DFT results

| formula | space group | case | method | remark | result | expt. |
|---|---|---|---|---|---|---|
| L12 Fe3Ga | - | -2.25% uniaxial strain along [111], other dimensions held | PET-OMat-S (machine-learned potential) | - | strain-induced change in total energy 5.745 meV per atom; uniaxial tensile stress (negative in compression) -6.944 GPa | - |
| tetragonal Hg2PoTe | P4/mmm | +3% uniaxial strain along [110] | LDA | - | mean density of states in a window of roughly ±0.2 eV centred on EF 0.570 states/eV per atom; Fermi-surface average of vF 7.641 10⁵ m/s; uniaxial tensile stress (negative in compression) 3.041 GPa | - |
| orthorhombic Fe4GaV3 | Pmmm | - | PBEsol+DMFT | - | long-time d-shell moment in the paramagnet (maximum over sites) 0.812 Bohr magnetons; instantaneous d-shell moment (maximum over sites) 1.845 Bohr magnetons; QP mass enhancement 1.718 | - |
| RbCN | Pmmn | - | PBEsol | - | electron band mass 1.16 m_e | - |
| tetragonal Al4Cr3Fe | P4/mmm | - | r2SCAN | not the ground state | enthalpy of formation -0.2 eV per atom | - |
| tetragonal MnRh2Sc | P4/mmm | - | WC | - | orbital magnetic moment μL of the most magnetic species 0.026 Bohr magnetons | - |
| cubic H6InLiRb2 | Fm-3m | - | MACE-MPA-0 (machine-learned potential) | without LO-TO splitting | highest-frequency Γ mode without LO–TO splitting 1266 cm^-1 | - |
| monoclinic SbSc4SnTe2 | P2/m | - | HSE06 | - | enthalpy of formation -1.1 eV per atom | - |
| trigonal Cu2PtTe6 | P-31m | - | SevenNet-0 (machine-learned potential) | - | enthalpy of formation -0.2 eV per atom | - |
| triclinic C6H12N2PdS4 | P-1 | - | rVV10 | - | average volume per atom 11 Å^3/atom | - |
| hexagonal C2CsNiRb | P-6m2 | - | PBEsol | - | enthalpy of formation 0.2 eV per atom | - |
| triclinic Mo4Se10Ta | P1 | at 3 GPa | rev-vdW-DF2 | - | mean density of states in a window of roughly ±0.4 eV centred on EF 0.337 states/eV per atom | - |
| orthorhombic BiSc4Se3 | Pmmm | +2.4% uniaxial strain along [010], other dimensions held | r2SCAN | - | average distance from each atom to its closest neighbor 2.761 Å; shortest Bi–X distance (X in the first shell) 2.884 Å; longest Bi–neighbour distance in the first coordination sphere 2.932 Å | - |
| trigonal Al6CuIr3 | P3m1 | - | MACE-MPA-0 (machine-learned potential) | - | average volume per atom 16 Å^3/atom | - |
| rhombohedral CdF3Na | R3c | - | PBEsol | - | average volume per atom 14 Å^3/atom | - |
| tetragonal Al3Ta5 | I4/mcm | - | SG4 | doubtful: the average over energy may be far from the value at the Fermi level itself, and can even change the other way | mean density of states in a window of roughly ±0.4 eV centred on EF 0.674 states/eV per atom | - |
| cubic Mg2OSc6 | Fm-3m | - | HSE06 | - | average volume per atom 21 Å^3/atom | - |
| rhombohedral Mo2V3 | R-3m | +1.5% uniaxial strain along [11-20] | r2SCAN | - | calculated band-gap energy 0.0 eV | - |
| Ta5Nb2 | I4/mmm | -4.5% biaxial strain in the (001) plane, other dimensions held | rMS-RPBEl | - | mean density of states in a window of roughly ±0.2 eV centred on EF 1.248 states/eV per atom | - |
| monoclinic ordered AgAlS1.5Te0.5 | C2 | +0.8% uniaxial strain along [001] | PBEsol | - | average volume per atom 23 Å^3/atom | - |
| orthorhombic LaLiSSrTe2 | Cmcm | - | r2SCAN | - | enthalpy of formation -1.9 eV per atom | - |
| tetragonal FeGa4Ge2Sc2 | I4/mmm | - | r2SCAN | - | elastic constant C33 178.7 GPa; elastic constant C44 44.70 GPa; isotropic Poisson ratio (VRH) 0.286; vL (polycrystal) 5.146 km/s; speed of sound (shear waves, polycrystal) 2.818 km/s; θD from elastic constants 363.6 K | - |
| ZnSc2SnO6 | R3 | - | PBEsol | - | static k value 18 | - |
| wurtzite-stannite Cu2MgS4Si | - | - | PBEsol | - | average volume per atom 18 Å^3/atom | volume = 18.83 Å³/atom (293 K, diffraction) |